{"compound": "RbLi2AcBiSb", "space_group": "C2/m", "method": "r2SCAN+D3(BJ)", "mean atomic volume [Å³/atom]": 32.1}
{"compound": "CdO", "space_group": "Fm-3m", "method": "r2SCAN+D3(BJ)", "mean atomic volume [Å³/atom]": 13.0, "expt.": "volume = 12.94 Å³/atom (diffraction)"}
{"compound": "Ti₆CuTeSe", "space_group": "P6̄", "method": "HSE06", "mean atomic volume [Å³/atom]": 16.4}
{"compound": "Sr₂Au₃Ag", "space_group": "Fmmm", "method": "PET-OMat-S (machine-learned potential)", "mean atomic volume [Å³/atom]": 26.4}
{"compound": "CoCuAl", "space_group": "I4mm", "method": "r2SCAN", "mean atomic volume [Å³/atom]": 11.6}
{"compound": "ScPd₅Zn₄", "space_group": "P4/mmm", "method": "r2SCAN", "mean atomic volume [Å³/atom]": 14.7}
{"compound": "Sc3BiSe4S2", "space_group": "P21/m", "method": "PET-OMat-S (machine-learned potential)", "mean atomic volume [Å³/atom]": 23.3}
{"compound": "β-lutetium pyrosilicate", "method": "r2SCAN-L", "mean atomic volume [Å³/atom]": 12.6, "expt.": "volume = 12.51 Å³/atom (293 K, diffraction)"}
{"compound": "ZrPt₆Zn₅", "space_group": "Cmmm", "method": "PET-OMAD-S (machine-learned potential)", "mean atomic volume [Å³/atom]": 14.6}
{"compound": "SrYAuSe₃", "space_group": "P2₁/m", "method": "r2SCAN", "mean atomic volume [Å³/atom]": 26.1}
{"compound": "ScIn₂N₃", "space_group": "Immm", "method": "r2SCAN", "mean atomic volume [Å³/atom]": 12.3}
{"compound": "Cr₁₂Pd₃Rh", "space_group": "Fm3̄", "method": "PET-OMat-S (machine-learned potential)", "mean atomic volume [Å³/atom]": 12.6}